Calculated properties

SrMg3SiN4 (space group I41/a) / Boltzmann equation in r²SCAN / ratio of coherence conductivity κc to total lattice thermal conductivity κL at room temperature (BTE with the r2SCAN functional): 23.68 % / κL,max/κL,min at room temperature (r2SCAN, BTE): 1.04 / minimum over directions of the r2SCAN lattice thermal conductivity (LTC) at room temperature: 3.50 W/(m K) / mean phonon Γ/ω at room temperature (r2SCAN BTE): 1.44 % / κl,avg (300 K, phonon BTE, r2SCAN): 3.55 W/(m K)
chalcopyrite As₂BeSn (space group I4̄2d), temperature: 900, bands: hse06, carriers: holes, doping: 19 / strained cells' levels (r²SCAN, without spin-orbit coupling) / valence-band deformation potential: 2.2 eV
AgCd2InS4 (space group Pmn21), temperature: 300 / Boltzmann equation in the hybrid HSE06 / directionally averaged HSE06 κL at room temperature: 3.45 W/(m K) / min. principal κL (300 K, BTE, HSE06): 3.34 W/(m K) / ratio of maximum to minimum directional lattice thermal conductivity at room temperature from the Boltzmann transport equation with HSE06: 1.08 / mean frequency-normalised phonon linewidth at room temperature from HSE06 Boltzmann transport: 1.78 % / wave-like tunneling fraction of κL at room temperature from the Boltzmann transport equation with HSE06: 3.22 %
monoclinic Cs₂Hg₃I₈ (space group Cm) / r²SCAN+rVV10 / formation energy from the elements: -0.80 eV atom⁻¹
tetragonal BeHgTe₂ (space group I4̄2d) / r²SCAN+rVV10 / mass density: 6.97 g cm⁻³ / signed distance to the hull of all other phases (positive above): 13 meV/atom / cohesive energy: 2.71 eV atom⁻¹
layered LiCrO2 (space group R-3m), temperature: 300 / Boltzmann equation in r²SCAN+U / mean relative phonon linewidth at room temperature (BTE, r2SCAN+U): 2.35 % / κC/(κP + κC) at room temperature (r2SCAN+U phonon BTE): 1.56 %
rhombohedral Ba₃O₉Y₄ (space group R32) / r²SCAN0 / net magnetization: 0.00 Bohr magnetons per atom
hexagonal Cu₂Zn₃Zr (space group P6/mmm) / r²SCAN+rVV10 / mass density: 8.00 g cm⁻³ / signed distance to the hull of all other phases (positive above): 3 meV/atom / cohesive energy: 3.46 eV atom⁻¹ / electronic DOS g(EF): 0.30 per eV per atom
monoclinic C₅NbTi₅ (space group Cm), spin-orbit: if heavy / isotropic Eliashberg theory in r²SCAN / isotropic Eliashberg Tc (r2SCAN, SOC-corrected where applicable): 0.0 K
CoTi2O5 (space group Cmcm) / r²SCAN+U with the gap of HSE06, with independent particles / film extinction coefficient at 365 nm: 0.01 / real part of the film's complex refractive index at 365 nm: 2.55
CdGeP₂ chalcopyrite / perturbation theory (r²SCAN) / electronic contribution to the dielectric constant as entered in AMSET: 10.8
cubic GeTe₃Y₄ (space group Pm3̄m) / r2SCAN / shear modulus G: 40 GPa / Young's modulus of elasticity: 100 GPa
ilmenite-type MgSnO3 (space group R-3) / r²SCAN+rVV10 / net magnetization: 0.00 Bohr magnetons per atom
rhombohedral BSeTa (space group R3̄m) / optB86b-vdW / mass density: 9.97 g cm⁻³ / signed distance to the hull of all other phases (positive above): -48 meV/atom / electronic DOS g(EF): 0.19 per eV per atom
orthorhombic NiSc₂Si (space group Amm2) / r²SCAN+rVV10 / bulk modulus: 102 GPa
thenardite (Na₂O₄S) / r2SCAN / ω_max(Γ) without LO-TO splitting: 1159 1/cm / IR intensity ratio I_max(770–1250 cm⁻¹)/I_total(full spectrum): 26 % / IR intensity of the strongest mode between 770 and 1250 cm⁻¹: 712 km/mol per formula unit / total IR intensity per unit volume between 770 and 1250 cm⁻¹: 23.61 km/mol per Å³ / frequency of the strongest IR mode between 770 and 1250 cm⁻¹: 1127 1/cm; vs measured: highest zone-centre phonon 1154 cm⁻¹ (thenardite, Raman spectroscopy)